First-principles data

[TM] CsNiC2N2Cl [I4/mmm]: largest spin moment on one atom = 1.574 μB
[DFT-r2SCAN] tungstic oxide (WO3) [P-42_1m], Ru replacing W, 1 out of 8 (remark: doubtful): largest spin moment on one atom = 0.864 μB
[DFT-r2SCAN] gadolinium pyrosilicate (Gd2Si2O7) [C2/m]: largest spin moment on one atom = 6.751 μB
[DFT (LDA)] CoBr2 [P-3m1], sheet, 1 layer: largest spin moment on one atom = 2.405 μB
[r2SCAN+rVV10] iron(II) niobate (FeNb2O6) [C2/m]: largest spin moment on one atom = 3.453 μB; vs experimental value: FeNb2O6 (Pbcn): ordered moment = 3.87 μB (for Fe, 4.2 K)
[DFT-HSE06] chromium selenide bromide (CrSeBr) [P3m1], 2D sheet, 1L nanosheet: largest spin moment on one atom = 3.218 μB
[GAM] FeAs2O [Pmc2_1]: largest spin moment on one atom = 3.295 μB
[HISS] La4Ti3O12 [R-3], Mn replacing Ti (site 2 of 2), 1 out of 6 (remark: doubtful: differences from other cells or methods may come from unequal k-meshes, smearings or other settings): largest spin moment on one atom = 2.757 μB
[PBEsol+SOC] chromium(III) iodide (CrI3) [P-31m]: largest spin moment on one atom = 3.004 μB, largest orbital moment on one atom, in size = 0.081 μB; vs experimental value: CrI3 (R-3): ordered moment = 3 μB (for Cr, 4 K, neutron powder diffraction)
[r2SCAN+rVV10] HfTa3Mn8 [P3m1], Co replacing Mn (site 4 of 4), Co doping level: 12.5%: largest spin moment on one atom = 2.625 μB
[DFT-PBEsol] MoFe2Al [Fm-3m], (1 1 0) facet, 4.1 Å thick film (remark: not the ground state): largest spin moment on one atom = 0.000 μB
[WC] cupric hexafluorosilicate (CuSiF6) [P-1]: largest spin moment on one atom = 0.765 μB
[r2SCAN+D3(BJ)-ATM] Sr3VSi2O8 [P-3m1], P substituting for Si, 1 in 6: largest spin moment on one atom = 2.484 μB
[r2SCAN+rVV10] K2H2FeOF5 [C2/c]: largest spin moment on one atom = 4.145 μB
[DFT-r2SCAN] NaLaCoWO6 [P2_1/m]: largest spin moment on one atom = 2.632 μB
[PBEsol+SOC] trirutile-type nickel tantalate: largest spin moment on one atom = 1.542 μB, largest orbital moment on one atom, in size = 0.151 μB; vs experimental value: ordered moment = 1.6 μB (for Ni, 1.5 K, neutron powder diffraction)